Calculated properties

Experimentally, NaSbS2 (monoclinic, C2/c) has a band gap of 1.73 eV (powder, 300 K, UV-Vis diffuse reflectance). We ran r2SCAN on NaSbS2 in P4/mmm and found that its theoretical energy gap is 0.00 eV.

When Mn5FeC2 (manganese iron carbide) in Pmn2_1 (at 4 gigapascals) is calculated with LDA, the theoretical energy gap is 0.00 eV.

When Pb2OSe in P4/nmm is calculated with WC, the theoretical energy gap is 0.83 eV.

When Zr2MnIr2RhAl2 in P-4m2 is calculated with r2SCAN, the theoretical energy gap is 0.00 eV.

We ran HSE06 on TiNb2AlC2 (titanium niobium aluminum carbide) in P6_3/mmc (+3.38% shear, axes [1-100] and [0001]) and found that its theoretical energy gap is 0.00 eV.

When HfGeO4 in I-4m2 (with the lattice vectors of TiGeO4) is calculated with M08-HX, the theoretical energy gap is 9.43 eV.

We ran HSE06@PBE on GeC in R-3m and found that its theoretical energy gap is 1.21 eV.

We ran HSE06 on Mg2Pb5S5Se2 in Cm (uniaxially strained by -1% along [010]) and found that its theoretical energy gap is 1.00 eV.

We ran r2SCAN on HfSnSi4CGe5 in R3 and found that its theoretical energy gap is 0.00 eV.

When Sr2GeO4 in Fddd is calculated with HSEsol, the theoretical energy gap is 5.06 eV.

We ran r2SCAN on Rh2PbAs (rhodium lead arsenide) in Pmc2_1 and found that its theoretical energy gap is 0.00 eV.

We ran r²SCAN+D3(BJ) on C7H6N4S in P-1 and found that its theoretical energy gap is 2.18 eV.

We ran HSEsol on Ru2VO6 (ruthenium vanadium oxide) in Cmmm and found that its theoretical energy gap is 0.00 eV.

We ran revPBE0 on PS3F in Pc (+3.6% biaxial strain in the (100) plane, other dimensions held) and found that its theoretical energy gap is 4.22 eV.

Measurements on PtO2 (P-3m1) find a band gap of 1.8 eV (nanostructure, quoted from Jin et al.). We ran LDA+U on β-PtO2 in Pnnm and found that its theoretical energy gap is 0.54 eV.

When MgSiS3 in C2/c is calculated with r²SCAN0, the theoretical energy gap is 4.07 eV.

We ran HSE06+D3(BJ) on C34H20F4O2 in P-1 (at 6 gigapascals) and found that its theoretical energy gap is 1.47 eV.

When Cs3ScF6 (cesium scandium fluoride) in Fm-3m (with the lattice vectors of Cs3TbF6) is calculated with B1WC, the theoretical energy gap is 7.76 eV.

When TiSe in Pnma (+1.6% uniaxial strain along [001]) is calculated with TM, the theoretical energy gap is 0.00 eV.

When ordered La3MnIn0.5Ga0.5S7 in P3 (spin-unpolarized) is calculated with HISS, the theoretical energy gap is 2.00 eV.

We ran LDA on Ti3Pd2PtGe2Si in Amm2 (uniaxially strained by +3% along [001], zero transverse strain) and found that its theoretical energy gap is 0.00 eV.

When half-Heusler TiPtGe (uniaxially strained by +0.75% along [110]) is calculated with rSCAN, the theoretical energy gap is 1.03 eV.

We ran evGW0@r²SCAN on X2-Sc2SiO5 in C2/c (+1.5% biaxial strain in the (001) plane) and found that its theoretical energy gap is 7.45 eV.

When AgZnIn2 in R-3m (-1.2% biaxial strain in the (0001) plane) is calculated with HSE06, the theoretical energy gap is 0.00 eV.